{"formula": "Sr4BaO5", "sg": "I4/mmm", "xc": "DFT (r2SCAN)", "static εr": 26.5}
{"formula": "GaB2N2P", "sg": "I-4m2", "xc": "DFT-PBEsol", "remark": "doubtful", "static εr": 11.8}
{"formula": "Ba2AuP", "sg": "Fm-3m", "case": "+1.5% biaxial strain in the (111) plane", "xc": "DFT-PBEsol", "remark": "doubtful", "static εr": 39.4}
{"formula": "NaAlGeO4", "sg": "I-4", "case": "using the NaGaGeO4 cell parameters", "xc": "DFT (r2SCAN)", "static εr": 6.0}
{"formula": "CaSnSi2O7", "sg": "C2", "xc": "DFT (r2SCAN)", "static εr": 9.4}
{"formula": "TeO3", "sg": "R-3c", "case": "-3% (11-20) biaxial strain", "xc": "DFT (r2SCAN)", "static εr": 12.2}
{"formula": "RhAsTe", "sg": "P213", "case": "on the lattice of RhAsSe", "xc": "DFT (r2SCAN)", "remark": "doubtful", "static εr": 24.4}
{"formula": "CsAuZnTe2", "sg": "Cmme", "xc": "DFT-PBEsol", "static εr": 12.8}
{"formula": "Cd2SnS4", "sg": "I-42m", "xc": "DFT-PBEsol", "static εr": 9.3}
{"formula": "Na2BaSrSb2", "sg": "P-4m2", "xc": "N12", "remark": "doubtful", "static εr": 11.6}
{"formula": "CaIrO3-type MgGeO3", "case": "+2% (010) biaxial strain", "xc": "DFT-PBEsol", "static εr": 29.7, "experiment": "unstrained MgGeO3 (Pbca): static permittivity = 6.8 (polycrystal, microwave dielectric measurement)"}
{"formula": "scheelite-type ScVO4", "sg": "I41/a", "case": "-2% biaxial strain in the (110) plane", "xc": "DFT (r2SCAN)", "static εr": 22.8}
{"formula": "AlScN2", "sg": "C2/m", "case": "-3% biaxial strain in the (100) plane", "xc": "DFT-PBEsol", "remark": "doubtful", "static εr": 36.0}
{"formula": "Ca3PBr3", "sg": "Pm-3m", "case": "-1% uniaxial strain along [001]", "xc": "DFT-PBEsol", "static εr": 11.3}
{"formula": "orthorhombic MgSiN2", "case": "+2.25% (100) biaxial strain", "xc": "DFT (r2SCAN)", "static εr": 8.8, "experiment": "unstrained MgSiN2 (Pna21): static permittivity = 10 (powder)"}
{"formula": "HgGaAlTeSe3", "sg": "P1", "xc": "DFT-PBEsol", "remark": "doubtful", "static εr": 12.9}
{"formula": "ordered Na1.5Li0.5Te", "sg": "P-4m2", "xc": "DFT-PBEsol", "static εr": 8.7}
{"formula": "Mg2Cd2SeS3", "sg": "Pmm2", "xc": "DFT-PBEsol", "remark": "doubtful", "static εr": 24.1}
{"formula": "Cd4TaNbN6", "sg": "C2", "xc": "DFT-PBEsol", "remark": "doubtful", "static εr": 33.6}
{"formula": "CaSb2TiO6", "sg": "R3", "xc": "DFT-PBEsol", "static εr": 17.7}
{"formula": "SrCaBeP2", "sg": "Cmc21", "xc": "DFT-PBEsol", "remark": "doubtful", "static εr": 16.3}
{"formula": "Mg2CdZnTe4", "sg": "Cm", "xc": "DFT (r2SCAN)", "static εr": 8.8}
{"formula": "SrSnS2", "sg": "R-3m", "xc": "DFT-PBEsol", "remark": "doubtful", "static εr": 41.5}
{"formula": "Ca2SiSe5", "sg": "Cm", "xc": "DFT (r2SCAN)", "remark": "doubtful", "static εr": 13.8}
{"formula": "Na4Be4AsP3", "sg": "I4mm", "case": "at 9 GPa", "xc": "DFT-PBEsol", "static εr": 11.0}
{"formula": "Ga2SeTe2", "sg": "Imm2", "xc": "DFT-PBEsol", "remark": "doubtful", "static εr": 13.7}
{"formula": "In2WO6", "sg": "P-31m", "xc": "DFT-PBEsol", "remark": "doubtful: two programs disagree under PBEsol", "static εr": 31.5}
{"formula": "LaLuCu2O2Se2", "sg": "P4mm", "case": "under biaxial strain of +2% in the (100) plane, other dimensions fixed", "xc": "r2SCAN+D4", "static εr": 24.9}
{"formula": "BaCuSi2P3", "sg": "P21/m", "xc": "DFT (r2SCAN)", "static εr": 15.4}
{"formula": "Sr2AuO2Br", "sg": "R-3m", "xc": "BLYP", "static εr": 9.0}
{"formula": "Rb2CaThO4", "sg": "P2/m", "case": "+3.6% biaxial strain in the (010) plane, other dimensions held", "xc": "DFT-PBEsol", "static εr": 20.4}
{"formula": "ZrSiC2", "sg": "P3m1", "xc": "DFT-PBEsol", "remark": "doubtful", "static εr": 22.4}